Computed values

Calculations on NdAlGe [I41md] (+1.2% biaxial strain in the (001) plane) with DFT-LDA yield an a of 4.213 Å, a c of 14.50 Å, a calculated density of 6.294 g cm⁻³, a nearest-neighbor distance averaged over all atoms of 2.676 Å, a shortest Nd–X distance (X in the first shell) of 3.205 Å and a longest Nd bond length in the first coordination shell of 3.215 Å. When unstrained NdAlGe (tetragonal LaPtSi type, I41md) is measured, a = 4.231, c = 14.636 Å (173 K, single crystal x-ray diffraction).
With DFT (r2SCAN), we obtain for a 2D sheet of TaPtS4 (in-plane ε_xx = ε_yy = +4.5%) a vacuum work function of 5.48 eV.
Calculations on TiNbSi4 [F222, no. 22] (-3.6% (010) biaxial strain, out-of-plane dimension fixed) with PET-OMat-S (machine-learned potential) yield a strain-induced change in total energy of 57.98 meV atom⁻¹ and an average in-plane stress (σ_xx + σ_yy)/2 (tensile > 0) of -19.44 GPa.
With HSE06@PBE, we obtain for Li4NCl [R-3m, no. 166] a calculated minimum vertical band gap of 3.091 eV.
Calculations on Sr2VReS6 [Fm-3m] with AM05 yield a near-Fermi-level density of states (DOS, window half-width ≈ 0.2 eV) of 0.529 states/eV per atom, a spin polarization P close to the Fermi level of 24.96 % and a largest local magnetic moment (spin contribution) of 0.640 μ_B.
Calculations on Cs2LaYZn2Te6 [C2/m] (+2% uniaxial strain along [001], other dimensions held) with DFT (r2SCAN) yield a calculated minimum vertical band gap of 1.917 eV.
Calculations on KLaSn2O6 [Fm-3m] with r2SCAN+rVV10 (remark: doubtful: it includes the strain energy of another functional's geometry) yield a formation energy per atom of -2.40 eV per atom.
Calculations on Ga2TeSe [P-6m2] (+1.2% biaxial strain in the (0001) plane) with PBE+D3(BJ) yield a strain-induced change in total energy of 1.988 meV atom⁻¹ and an average in-plane stress (σ_xx + σ_yy)/2 (tensile > 0) of 0.954 GPa.
With DFT (PBEsol), we obtain for MgGeN2 (magnesium germanium nitride) [R3m, no. 160] (+0.75% (0001) biaxial strain) (remark: without LO-TO splitting) a highest-frequency Γ mode without LO–TO splitting of 812 1/cm.
Calculations on InGaSe2Te [R3m, no. 160] (at 3 GPa) with DFT-LDA yield a volume of 22.7 A^3/atom.
Calculations on AgCuIn2S4 [I-4, no. 82] with HSE03 yield a calculated minimum vertical band gap of 1.046 eV.
With PET-OMat-S (machine-learned potential), we obtain for chalcopyrite silver indium sulfide a volume of 25.2 A^3/atom. In experiments on it, the volume is 24.16 Å³/atom (diffraction).
Calculations on LaMnFeGe2 [I-4m2, no. 119] (+3% uniaxial deformation along [110]) with DFT (PBE) (remark: doubtful) yield a ⟨ε_⊥⟩ of -0.575 %.
Calculations on NaAuAs [P63/mmc, no. 194] with PET-MAD-S 1.6 (machine-learned potential) yield a Hill-averaged shear modulus G_H of 13.33 GPa, a polycrystalline Young's modulus (Hill) of 36.26 GPa, a c11 of 116.8 GPa, a c12 of 89.03 GPa, a c13 of 14.14 GPa and a c33 of 34.13 GPa.
With DFT (PBE), we obtain for Cr3Co3Ir2 [P-6m2, no. 187] (+1.6% (0001) biaxial strain, out-of-plane dimension fixed) a near-Fermi-level density of states (DOS, window half-width ≈ 0.2 eV) of 1.079 states/eV per atom.
Calculations on MoReS3Se [P3m1] with DFT-LDA (remark: doubtful: it includes the strain energy of another functional's geometry) yield a formation energy per atom of -0.66 eV per atom.